Calculated properties

CGeSi3 in Imm2 was studied in PET-OMat-S (machine-learned potential), where its mean atomic volume equals 16.2 Å3/atom.

K4Se4Th in C2/m was studied in mBEEF (remark: doubtful: it includes the strain energy of another functional's geometry), where its enthalpy of formation equals -1.52 eV per atom.

Al5Sr2Zn3 in P-4m2 (ε_biax = +1.5% in the (110) plane) was studied in HSE, where its calculated bandgap equals 0.00 eV.

MgCd3S2Se2 in R3m was studied in PET-MAD-S 1.6 (machine-learned potential) (remark: without LO-TO splitting), where its top zone-centre optical mode equals 298 cm-1.

Within GGA-PBEsol, Co2NiSi3Ti3 in Amm2 is found to have a calculated bandgap of 0.00 eV.

Mn2N (dimanganese nitride) in Pnnm (ε_biax = +2% in the (001) plane) was studied in optB86b-vdW+SOC, where its density of states within about 0.2 eV of the Fermi energy equals 0.679 states/eV per atom, its largest local magnetic moment (spin contribution) equals 2.201 μB and its maximum absolute local orbital moment equals 0.012 μB. As measured, unstrained Mn2N (orthorhombic, Pbcn) has an ordered moment of 1.6 μB (for Mn, 120 K).

ordered In0.25Al0.5Ga0.25As0.5Sb0.5 in Cm was studied in B3LYP, where its calculated bandgap equals 1.37 eV.

Within r²SCAN+rVV10, CGaMo2 MAX phase in P63/mmc is found to have a density of states within about 0.2 eV of the Fermi energy of 0.536 states/eV per atom.

Within PBEsol+D3(BJ), gray arsenic is found to have a mean atomic volume of 19.8 Å3/atom. As measured, As (R-3m) has a volume of 21.33 Å³/atom (78 K, diffraction).

ordered RbMg0.5Cd0.5F3 in Fm-3m was studied in GGA-PBEsol, where its bulk modulus equals 67 GPa.

CrBr2 (chromium(II) bromide) in C2/m was studied in rVV10, where its D_calc equals 4.374 g/cm³, its mean NN distance equals 2.552 Å, its cell parameter a equals 7.130 Å, its b equals 3.663 Å, its c-axis lattice parameter equals 6.187 Å and its conventional unit cell angle β equals 95.61 deg. In experiments on it, the density is 4.356 g/cm³ (monoclinic, directly observed density) and a = 7.114, b = 3.649, c = 6.217 Å (on the paper's own axes).

Si (silicon) in Pm-3n was studied in OFR2 (remark: doubtful: the k-mesh, or the interpolation on it, may be too coarse), where its density of states within about 0.2 eV of the Fermi energy equals 0.471 states/eV per atom.

Within PET-MAD-S 1.6 (machine-learned potential), Ba2LaTaO6 in P21/c (+2.4% biaxial strain in the (010) plane) is found to have a mean atomic volume of 16.6 Å3/atom.

Within LDA, ordered Cs0.5Rb0.5LaO2 in P-6m2 (-2% uniaxial strain parallel to [1-100]) is found to have a mean atomic volume of 19.1 Å3/atom.

Ge2RuZr2 in P4/mbm was studied in BEEF-vdW, where its enthalpy of formation equals -0.72 eV per atom.

Within HSE, Sc2TaFe2 in Cmmm is found to have a calculated bandgap of 0.00 eV.

Li8SnGeO8 in Amm2 was studied in mBJ, where its harmonic average of the effective mass of holes over crystal directions equals 1.918 m_e.

IrNiSr2 in R3m was studied in PET-OMat-S (machine-learned potential), where its enthalpy of formation equals -0.22 eV per atom.

Co5Pd3 in Pmm2 was studied in PET-OMat-S (machine-learned potential), where its wavenumber of the lowest-lying optical phonon at the Brillouin zone centre (negative if imaginary) equals 64.53 cm-1.

Within GGA-PBEsol, Ga4IrPtSr2 in Amm2 (ε_biax = -1.5% in the (001) plane) is found to have a density of states within about 0.2 eV of the Fermi energy of 0.474 states/eV per atom, an energy relative to the unstrained structure of 4.794 meV/atom and an average in-plane normal stress (+ tensile, − compressive) of -2.299 GPa.

Within SCAN, cubic potassium hexachlororhenate (remark: not the ground state) is found to have a net magnetic moment μ of 0.33 μB per atom.

La2N3 in P-3m1 was studied in LDA, where its enthalpy of formation equals -0.60 eV per atom.

Within HSE06+D3(BJ), VSe2 (vanadium diselenide) in P63mc is found to have a largest local magnetic moment (spin contribution) of 1.282 μB.

Within rVV10, C6N4 (tetracyanoethylene) in P21/c is found to have a calculated bandgap of 1.99 eV.